Computed values

Cd5HgTe6 [C2/m] | PET-MAD-S 1.6 (machine-learned potential) | mean atomic volume 30 A^3/atom
SmV4Ni3O12 [C2/m] | PBE+U | mean atomic volume 10 A^3/atom
rock-salt NaCl [Fm-3m] | DFT (PBE) | mean atomic volume 23 A^3/atom [expt.: volume = 22.43 Å³/atom (298 K, diffraction)]
HfV3O8 [P-4m2] | CHGNet 0.3.0 (machine-learned potential) | mean atomic volume 12 A^3/atom
SiGe [R3m], +1.6% biaxial strain in the (0001) plane | Tersoff (force field) | mean atomic volume 22 A^3/atom
Sr2PbZrO6 [P4/mmm], pressurized to 3 GPa | DFT (PBEsol) | mean atomic volume 14 A^3/atom
Si3GeO8 [R-3], under biaxial strain of +3% in the (0001) plane | CHGNet 0.3.0 (machine-learned potential) | mean atomic volume 8 A^3/atom
PbZrO3 [Amm2], ε_[010] = -1.5%, uniaxial | PET-OMat-S (machine-learned potential) | mean atomic volume 15 A^3/atom [expt.: unstrained PbZrO3 (Amm2): volume = 14.36 Å³/atom (diffraction)]
EuTiO3 [Pm-3m], ε_[110] = -1%, uniaxial | DFT (PBE) | mean atomic volume 12 A^3/atom [expt.: unstrained EuTiO3 (Pm-3m): volume = 11.91 Å³/atom (diffraction)]
delafossite CuAlO2 [R-3m] | DFT (PBE) | mean atomic volume 10 A^3/atom [expt.: volume = 10.04 Å³/atom (diffraction)]
CsPbI2Br [P4/mmm], at 4 GPa | PET-MAD-S 1.6 (machine-learned potential) | mean atomic volume 41 A^3/atom [expt.: CsPbI2Br (P21/m) at ambient pressure: volume = 48.16 Å³/atom (295 K, diffraction)]
CuPt-ordered InGaSb2 | DFT (PBEsol) | mean atomic volume 32 A^3/atom